With HSE06@PBE, we obtain for Ca<sub>3</sub>SnH<sub>2</sub> [#63] a calculated E<sub>g</sub> (direct) of 0.650 eV.
With r2SCAN, we obtain for L12 CuAu<sub>3</sub> (remark: doubtful) a density of electronic states g(E) within roughly 0.2 eV on either side of the Fermi level of 0.233 states/eV per atom.
Calculations on Al<sub>2</sub>TaNbO<sub>8</sub> [#8] with r2SCAN yield a ΔE<sub>f</sub> of -2.90 eV/atom.
With PBE, we obtain for a free-standing 2D crystal of Hf<sub>3</sub>ZrSe<sub>7</sub>Te (remark: doubtful) a density of electronic states g(E) within roughly 0.4 eV on either side of the Fermi level of 0.124 states/eV per atom.
With LDA, we obtain for HfZrO4 [Pc] a ΔE<sub>f</sub> of -3.91 eV/atom.
Calculations on the CuPt-ordered Ga<sub>2</sub>AsSb (11-20) surface (4.2-Å-thick slab) with LDA yield an ionisation energy of 5.20 eV.
Calculations on the CoAl (11-20) surface [#166] (8.0-Å-thick slab) with PBEsol yield an E<sub>surf</sub> of 2.07 J m-2.
Calculations on a free-standing 2D crystal of β-InSe [#194] (2L) with HSE06@PBE yield a calculated bandgap energy of 1.65 eV. In the lab, bulk InSe (P63/mmc) shows a band gap of 1.34 eV (single crystal, 17 K, optical absorption edge).